{"formula": "Al5PSb4", "sg": "Imm2", "xc": "PET-MAD-S 1.6 (machine-learned potential)", "cell volume per atom [A^3/atom]": 27.5}
{"formula": "CdSnGeZnO4", "sg": "Pm", "xc": "PBE0+SOC", "cell volume per atom [A^3/atom]": 14.8}
{"formula": "Al3Ni6Ti2Ta", "sg": "Immm", "xc": "DFT (r2SCAN)", "cell volume per atom [A^3/atom]": 12.7}
{"formula": "AlSiO3", "sg": "P-31m", "xc": "LAK", "cell volume per atom [A^3/atom]": 10.8}
{"formula": "Pd2Hf", "sg": "Fddd", "xc": "DFT-PBEsol", "cell volume per atom [A^3/atom]": 16.4}
{"formula": "half-Heusler IrTiAs", "sg": "F-43m", "xc": "OFR2", "cell volume per atom [A^3/atom]": 17.0}
{"formula": "Zn3SeTe2", "sg": "P3m1", "xc": "DFT-PBEsol", "cell volume per atom [A^3/atom]": 26.0}
{"formula": "Ga2AlK3Sb3H3", "sg": "Cm", "xc": "MACE-MPA-0+D3(BJ) (machine-learned potential)", "cell volume per atom [A^3/atom]": 24.7}
{"formula": "CuIrCaSi2", "sg": "I-4m2", "xc": "SCAN", "cell volume per atom [A^3/atom]": 16.2}
{"formula": "rock-salt GaN", "sg": "Fm-3m", "case": "+4.5% biaxial strain in the (110) plane", "xc": "TM", "cell volume per atom [A^3/atom]": 10.2, "measured": "unstrained GaN (P63mc): volume = 11.52 Å³/atom (diffraction)"}
{"formula": "RaN2", "sg": "C2/c", "xc": "PET-MAD-S 1.6 (machine-learned potential)", "cell volume per atom [A^3/atom]": 20.5}
{"formula": "VTaGe2Si2", "sg": "Amm2", "xc": "DFT-PBEsol", "cell volume per atom [A^3/atom]": 14.4}